DFT results

HSE06 run on zinc hexathiohypodiphosphate (C2, monoclinic) finished: calculated energy band gap = 3.46 eV [experiment: Zn2P2S6 (C2/m): optical gap 3.4 eV]
r2SCAN run on Lu3CuAu2In3 (P-62m) finished: calculated energy band gap = 0.00 eV
HSE06 run on In2TeS (R3m) finished: calculated energy band gap = 0.94 eV
DD-r2SCANH with spin-orbit coupling run on Sr2InSbO6 (P21/c) finished: calculated energy band gap = 4.78 eV [experiment: band gap 4.2 eV (powder, diffuse reflectance)]
HSE06 run on phosphonitrile chloride (Pna2_1, orthorhombic) finished: calculated energy band gap = 5.65 eV
HSE06 run on Cs2O12Pt3Te2 (P-1, triclinic) finished: calculated energy band gap = 2.88 eV
r2SCAN run on Al2RuSe4 (Imma), no spin finished: calculated energy band gap = 0.57 eV
DD-r2SCANH with spin-orbit coupling run on SrHfO3 (Pnma) finished: calculated energy band gap = 6.84 eV [experiment: SrHfO3 (Pnma): band gap 6.1 eV (film, spectroscopic ellipsometry)]
HSE06 run on Ba2HfS6Ti (Cm, monoclinic) finished: calculated energy band gap = 0.89 eV
HSE06 run on RhTeY (Pnma, orthorhombic) finished: calculated energy band gap = 0.00 eV
r2SCAN run on FeNiRh3Sn (I4/mmm, tetragonal) finished: calculated energy band gap = 0.00 eV
DD-r2SCANH with spin-orbit coupling run on KAuF4 (Cc) finished: calculated energy band gap = 8.59 eV
r2SCAN+rVV10 run on AsCu2LiSe4 (I-4, tetragonal) finished: calculated energy band gap = 0.00 eV
r2SCAN run on NTi2Zn (Cmcm, orthorhombic) finished: calculated energy band gap = 0.00 eV
r2SCAN run on Cs2H6NaSc (Fm-3m, cubic) finished: calculated energy band gap = 3.33 eV
r2SCAN run on F10Fe2Pb3 (Immm, orthorhombic) finished: calculated energy band gap = 0.93 eV
HSE06 run on AsGaS4Zn4 (I-4, tetragonal) finished: calculated energy band gap = 2.48 eV
r2SCANh run on CaPbO3 (Pnma) finished: calculated energy band gap = 1.78 eV
r2SCANh run on anticotunnite lithium sulphide finished: calculated energy band gap = 5.12 eV
r2SCAN+U run on I4MnTl2 (Cmmm, orthorhombic) finished: calculated energy band gap = 2.22 eV
r2SCAN run on MoMnP (P-62m) finished: calculated energy band gap = 0.00 eV
HSE06 run on K2SnO2 (P212121) finished: calculated energy band gap = 3.14 eV
HSE06 run on Al3BN4 (I-42m, tetragonal) finished: calculated energy band gap = 4.25 eV
G0W0 with spin-orbit coupling run on CsTlF3 (Fm-3m) finished: calculated energy band gap = 4.74 eV
GW (G0W0@r2SCAN) run on BaP2O6 (Pc), start: r²SCAN finished: calculated energy band gap = 8.77 eV
r2SCAN run on RbNi(CN)2Br (I4/mmm) finished: calculated energy band gap = 1.81 eV
DD-r2SCANH with spin-orbit coupling run on CdLi2S4Si (Pmn2_1, orthorhombic) finished: calculated energy band gap = 4.70 eV [experiment: band gap 3.76 eV]
HSE06 run on BPS3 (P2_12_12_1, orthorhombic) finished: calculated energy band gap = 3.45 eV
HSE06 run on AgBiP2S6 (P-1, triclinic) finished: calculated energy band gap = 1.91 eV [experiment: band gap 1.7 eV (powder, 295 K, diffuse reflectance)]
HSE06 run on Ba2HO3Sc (I4mm, tetragonal) finished: calculated energy band gap = 5.01 eV
HSE06 run on rhombohedral antimony tritelluride (R-3m, rhombohedral) finished: calculated energy band gap = 0.58 eV [experiment: band gap 0.3 eV (tetradymite, 298 K)]
HSE06 run on magnesium tetrahydroaluminate (P1, triclinic) finished: calculated energy band gap = 3.95 eV